First-principles data

Compound, Symmetry, System, Method, Remark, Result, experiment
Fe3Sn4, C2/m, 1.5 GPa, PBEsol, -, lattice constant a 12.15 Å; lattice constant b 4.101 Å; lattice constant c 5.225 Å; density 8.634 g/cm³; mean distance to the nearest neighbour 2.560 Å; shortest distance from Fe to its first shell of neighbours 2.545 Å, -
IrMoO5, Amm2, 6 GPa, r²SCAN, -, lattice constant a 3.736 Å; lattice constant b 3.885 Å; lattice constant c 12.26 Å; density 6.870 g/cm³; mean distance to the nearest neighbour 1.870 Å; shortest distance from O to its first shell of neighbours 1.760 Å, -
CoSnF6, R-3, -, r²SCAN, -, lattice constant a 5.129 Å; lattice constant c 13.88 Å; density 4.593 g/cm³; mean distance to the nearest neighbour 1.988 Å, "a = 5.211, c = 13.933 Å"
C26H10N4, P-1, 6 GPa, r2SCAN+D3(BJ), -, lattice constant a 3.434 Å; lattice constant b 8.753 Å; lattice constant c 11.39 Å; density 1.839 g/cm³; mean distance to the nearest neighbour 1.187 Å; shortest distance from C to its first shell of neighbours 1.076 Å, -
NbMoCr3C2, Cm, -, r²SCAN, -, lattice constant a 8.532 Å; lattice constant b 2.921 Å; lattice constant c 6.636 Å; density 8.163 g/cm³; mean distance to the nearest neighbour 2.126 Å; β of the conventional cell 114.8 °, -
C20H10N2, P-1, 1.5 GPa, r2SCAN+D3(BJ), -, lattice constant a 3.628 Å; lattice constant b 12.30 Å; lattice constant c 13.12 Å; density 1.585 g/cm³; mean distance to the nearest neighbour 1.170 Å; shortest distance from H to its first shell of neighbours 1.078 Å, "C20H10N2 (P-1): a = 3.79, b = 12.861, c = 13.503 Å (100 K, X-ray diffraction, on the paper's own axes)"
Y2Sc2O, P4/mmm, 8 GPa, PBEsol, -, lattice constant a 4.761 Å; lattice constant c 4.190 Å; density 4.961 g/cm³; mean distance to the nearest neighbour 2.424 Å, -
Ti3TaCo4Al4, Pmm2, -, PBEsol, -, lattice constant a 3.651 Å; lattice constant b 3.711 Å; lattice constant c 11.91 Å; density 6.873 g/cm³; mean distance to the nearest neighbour 2.603 Å, -
Sc4RhAu2Ga, R-3m, 6 GPa, r²SCAN, -, lattice constant a 4.657 Å; lattice constant c 22.71 Å; density 8.716 g/cm³; mean distance to the nearest neighbour 2.789 Å; shortest distance from Au to its first shell of neighbours 2.784 Å; longest distance from Au to its first shell of neighbours 3.358 Å, -
C2N2Se, Cmce, 4 GPa, r2SCAN+D3(BJ), -, lattice constant a 8.810 Å; lattice constant b 6.742 Å; lattice constant c 11.14 Å; density 2.630 g/cm³; mean distance to the nearest neighbour 1.290 Å; shortest distance from Se to its first shell of neighbours 1.845 Å, -
Fe4PtNi, P6/mmm, (0001) in-plane biaxial strain of -1%, PBEsol, -, lattice constant a 3.970 Å; lattice constant c 4.944 Å; density 11.74 g/cm³; mean distance to the nearest neighbour 2.352 Å; shortest distance from Pt to its first shell of neighbours 2.472 Å; longest distance from Pt to its first shell of neighbours 2.625 Å, -
SrMg2Sb2O8, R-3, (0001) in-plane biaxial strain of +2.25%, HSE06, -, lattice constant a 5.293 Å; lattice constant c 22.23 Å; density 4.690 g/cm³; mean distance to the nearest neighbour 2.002 Å; shortest distance from O to its first shell of neighbours 1.848 Å; longest distance from O to its first shell of neighbours 2.104 Å, -
Kr, P63/mmc, 1 GPa, HSE06+D3, -, lattice constant a 3.921 Å; lattice constant c 6.402 Å; density 3.266 g/cm³; mean distance to the nearest neighbour 3.921 Å; shortest distance from Kr to its first shell of neighbours 3.921 Å; longest distance from Kr to its first shell of neighbours 3.921 Å, "Kr (P63/mmc): a = 4 Å (film, 26 K); Kr (solid, Fm-3m) at ambient pressure: density = 2.801 g/cm³ (115.76 K, solid at melting point)"
Co4Ni3Cu, P2/m, +2% axial strain in the [010] direction, PBEsol, -, lattice constant a 4.258 Å; lattice constant b 2.489 Å; lattice constant c 8.125 Å; density 9.326 g/cm³; mean distance to the nearest neighbour 2.436 Å; shortest distance from Ni to its first shell of neighbours 2.425 Å, -
CoInNi4, Pm, -, PBEsol, -, lattice constant a 4.318 Å; lattice constant b 2.668 Å; lattice constant c 6.213 Å; density 9.490 g/cm³; mean distance to the nearest neighbour 2.447 Å; β of the conventional cell 92.91 °, -
Ba2Bi2O5, P21/c, -0.75% axial strain in the [010] direction, r²SCAN, -, lattice constant a 7.432 Å; lattice constant b 7.485 Å; lattice constant c 6.206 Å; density 7.569 g/cm³; mean distance to the nearest neighbour 2.209 Å; shortest distance from Ba to its first shell of neighbours 2.570 Å, "Ba2Bi2O5 (P21/c): a = 7.341, b = 7.579, c = 6.072 Å (synchrotron X-ray and neutron powder diffraction, on the paper's own axes)"
C3H5N3O8, Cmc21, (001) in-plane biaxial strain of -1%, r2SCAN+D3(BJ), -, lattice constant a 13.84 Å; lattice constant b 9.357 Å; lattice constant c 5.766 Å; density 1.878 g/cm³; mean distance to the nearest neighbour 1.178 Å; shortest distance from C to its first shell of neighbours 1.087 Å, "C3H5N3O8 (Cmc21): a = 14.046, b = 9.607, c = 5.903 Å (293 K, diffraction, on the paper's own axes)"
Co7Ag, Fmm2, +3% biaxial strain in the (001) plane, PBEsol, -, lattice constant a 5.165 Å; lattice constant b 8.363 Å; lattice constant c 8.541 Å; density 9.370 g/cm³; mean distance to the nearest neighbour 2.448 Å; shortest distance from Ag to its first shell of neighbours 2.483 Å, -
Pd2Pt6Si, Immm, -, r²SCAN, -, lattice constant a 3.900 Å; lattice constant b 8.239 Å; lattice constant c 8.335 Å; density 17.50 g/cm³; mean distance to the nearest neighbour 2.701 Å; shortest distance from Si to its first shell of neighbours 2.709 Å, -
Ru2VO6, P42/mnm, -, r²SCAN, -, lattice constant a 4.595 Å; lattice constant c 8.644 Å; density 6.352 g/cm³; mean distance to the nearest neighbour 1.903 Å, -
CH3Cl, P21/c, -, rVV10, doubtful, lattice constant a 4.120 Å, -
Ba2TcSe4, I4/mmm, -, r²SCAN, -, lattice constant a 4.846 Å; lattice constant c 16.77 Å; density 5.805 g/cm³; mean distance to the nearest neighbour 2.733 Å; shortest distance from Tc to its first shell of neighbours 2.423 Å; longest distance from Tc to its first shell of neighbours 2.716 Å, -
15R-SiC, -, +1.6% axial strain in the [1-100] direction, r²SCAN, -, lattice constant a 3.112 Å; lattice constant c 37.72 Å; density 3.187 g/cm³; mean distance to the nearest neighbour 1.889 Å; shortest distance from C to its first shell of neighbours 1.889 Å; longest distance from C to its first shell of neighbours 1.904 Å, "unstrained SiC (15R, R3m): a = 3.073 Å, density = 3.21 g/cm³"
KRbLiHgF6, I-4m2, -, r²SCAN, -, lattice constant a 5.934 Å; lattice constant c 8.390 Å; density 5.014 g/cm³; mean distance to the nearest neighbour 2.220 Å, -